DFT results

| compound | space group | system | functional | remark | result | measured |
|---|---|---|---|---|---|---|
| In₈Mg₃Ca₃ | #12 | neutral Mg-on-Ca antisite (Mg_Ca) (17-fold site), 28-atom supercell, referenced to the pure elements | DFT-HSE06 | doubtful: it includes the strain energy of another functional's geometry | defect formation enthalpy ΔH_f 1.58 eV | - |
| Ni₉PtMn₂(0001) surface | #164 | film thickness 18.4 Å | DFT-PBEsol | doubtful | spin polarisation near the Fermi level -39.57 % | - |
| Cu₂TeCl₆ | #148 | - | DFT (LDA) | - | m_e* 0.79 m₀ | - |
| AuRbS₂O₈ | #2 | neutral O vacancy (V_O) (site 1 of 4), 36-atom supercell, referenced to the pure elements | DFT-HSE06 | - | defect formation enthalpy ΔH_f 1.39 eV | - |
| SnInZn₂Ba | - | slab cut parallel to the (100) plane, about 9 Å thick, orientation given in the ordered crystal's axes, with thallium in place of the outermost indium | vdW-DF-C09 | - | work function Φ 3.25 eV | - |
| Al₂NiLu(001) surface | #63 | film thickness 13.5 Å | MACE-MPA-0 (machine-learned potential) | - | surface formation energy 1.69 J/m2 | - |
| Ga₂Se₂Te | #109 | - | DFT-r2SCAN | - | lattice constant a 7.339 Å; cell length c 10.82 Å; calculated density 4.845 g/cm³; average nearest-neighbor distance 2.454 Å; average bond length from Se to its 3 closest atoms 2.459 Å | a = 7.261, c = 10.72 Å (diffraction) |
| Zn₂HgSe₂Te(112̄0) surface | #156 | film thickness 4.2 Å | HISS | - | conduction band minimum below the vacuum level 3.35 eV | - |
| Nb2O5 | P-1 | Sn substituting for Nb, 1 in 8 | r2SCAN+D3(BJ) | doubtful: it includes the strain energy of another functional's geometry | substitution energy 6.00 eV | - |
| MgBa₂As₂ | #36 | - | DD-RSH-CAM | - | computed largest gap near E_F 1.532 eV; computed energy of the lowest unoccupied state relative to the highest occupied state 1.532 eV | - |
| Si₂S₃O | #5 | - | DFT-HSE06 | - | calculated density 2.244 g/cm³; average nearest-neighbor distance 1.876 Å; lattice constant a 9.645 Å; lattice constant b 5.689 Å; cell length c 5.256 Å; β angle of the conventional unit cell 120.2 degrees | - |
| AlInCu₂Te₄(100) surface | #121 | film thickness 9.1 Å | DFT-HSE06 | - | conduction band minimum below the vacuum level 3.74 eV | - |